formula & symmetry & case & method & remark & result & experiment \\
\hline
ordered Ga1.25Al0.75NP & R3m & C substitutional on N (site 2 of 4), 1 out of 12 & r2SCAN & - & length of lattice vector a 3.496 Å; lattice parameter c 70.25 Å; doped-site bond distance d_avg, averaged over the 4 nearest neighbours 2.040 Å; volume change per atom 0.312 % & - \\
VSiO3 & - & slab model of the (001) surface, ca. 10 Å thick, in the ordered crystal's own setting & r2SCAN & not the ground state & E_vac − EF 4.0 eV & - \\
TaMoB & Cmcm & (001) surface, 7.9 Å film & HSE06 & - & density of electronic states g(E) within roughly 0.2 eV on either side of the Fermi level 0.427 states/eV per atom & - \\
ordered GaSe0.375S0.625 & P1 & As substitutional on Se (site 1 of 3), 1 out of 6 & HSE06+D3(BJ) & - & computed width of the largest electronic gap close to EF 1.476 eV; computed energy separation between the highest filled and lowest empty states 0.000 eV & - \\
Ca2Ag4Zn3Al & P-4m2 & neutral Zn vacancy (5-fold site), 30-atom cell, from the pure elements & HSE06 & doubtful: it includes the strain energy of another functional's geometry & formation enthalpy 0.6 eV & - \\
Sc2In3AlN6 & P31m & As substitutional on N (next to 3 In and 1 Sc), 1 out of 18 & r2SCAN & - & substitution energy E_sub 2.1 eV & - \\
MgSn2 & P-62m & Au substitutional on Mg, 1 out of 12 & HSE03 & - & density of electronic states g(E) within roughly 0.4 eV on either side of the Fermi level 0.451 states/eV per atom & - \\
chalcopyrite-type AgFeS2 & - & neutral vacancy on the S sublattice, 40-site supercell & r2SCAN-L & - & computed width of the largest electronic gap close to EF 0.527 eV; computed energy separation between the highest filled and lowest empty states 0.527 eV & AgFeS2 (I-42d): band gap 0.88 eV (nanostructure, optical measurements on nanowire ensembles) \\
H4NI phase III & - & - & r2SCAN+D3(BJ) & - & GH 8.61 GPa; Hill-averaged Young's modulus 21.42 GPa; second-order elastic constant C11 25.66 GPa; second-order elastic constant C12 14.10 GPa; second-order elastic constant C13 5.20 GPa; second-order elastic constant C33 26.11 GPa & - \\
Ga2S2Te & R-3m & isolated sheet, layer number N = 1 & r2SCAN+D3(BJ) & - & E_vac − EF 5.4 eV & - \\
Sb2STe2 & Pm & - & MACE-MPA-0+D3(BJ) (machine-learned potential) & - & B0 30 GPa & - \\
PdNi2Ge2 & P1 & In substitutional on Pd (12-fold site), 1 out of 6 & r2SCAN & - & substitution energy E_sub 1.6 eV & - \\
MgCd6ZnSe8 & I-4m2 & Sb substituting for Se (next to 3 Cd and 1 Mg), 1 in 16 & PBEsol & - & computed energy separation between the highest filled and lowest empty states 0.000 eV & - \\
TaVW4 & P4/mmm & neutral antisite Ta on the vanadium sublattice, 24-atom cell, μi = μi(pure element) & AM05 & doubtful: it includes the strain energy of another functional's geometry & formation enthalpy -0.1 eV & - \\
La3NPBi & P2_1/m & - & PET-OMat-S (machine-learned potential) & - & lowest ω_opt(Γ) (< 0 if imaginary) 44.72 cm⁻¹ & - \\
Y3ScC2Se2 & P3m1 & (11-20) surface, 7.3 Å film & LDA & doubtful: it includes the strain energy of another functional's geometry & surface formation energy 1.5 J/m² & - \\
ordered CuGa2PSe1.5S0.5 & C2 & - & HSE06 & - & crystallographic density Dx 4.856 g/cc; mean nearest-neighbour distance 2.358 Å; length of lattice vector a 5.482 Å; b 16.77 Å; lattice parameter c 5.482 Å; β angle of the conventional unit cell 90.30 ° & - \\
Mn3Fe & P6_3/mmc & (10-11) slab, slab thickness = 11.5 Å & optB86b-vdW & - & density of electronic states g(E) within roughly 0.2 eV on either side of the Fermi level 1.389 states/eV per atom & - \\
γ-H4NBr & P4/nmm & - & RPA@r2SCAN & - & E_form -0.5 eV/atom & H4NBr (solid, Pm-3m): formation enthalpy -270.3 kJ/mol, or -0.4669 eV/atom (298 K) \\
In2BiTe & Cmcm & - & HSEsol+SOC & - & computed band gap 0.0 eV & - \\
Sr9In3O2 & P-3m1 & Ba substitutional on Sr (12-fold site), 1 out of 18 & rev-vdW-DF2 & doubtful: it includes the strain energy of another functional's geometry & substitution energy E_sub 0.1 eV & - \\
BaSrUNiO6 & F-43m & - & PBEsol+U & - & GH 52.60 GPa; Hill-averaged Young's modulus 139.4 GPa; frequency of the highest optical mode at Γ in the computed cell 707.5 cm⁻¹; max. atomic spin moment ms 1.414 μ_B; polycrystalline Poisson's ratio ν (Hill average) 0.326; polycrystalline longitudinal elastic wave velocity vl 5.216 km/s & - \\
monoclinic CaGe2O5 & - & Mg substitutional on Ge (4-fold site), doped with 25% magnesium & WC & - & computed width of the largest electronic gap close to EF 2.276 eV; computed energy separation between the highest filled and lowest empty states 0.000 eV & - \\
VW3CN3 & P3m1 & (11-20) slab, slab thickness = 5.7 Å & PBEsol & - & density of electronic states g(E) within roughly 0.2 eV on either side of the Fermi level 0.557 states/eV per atom & - \\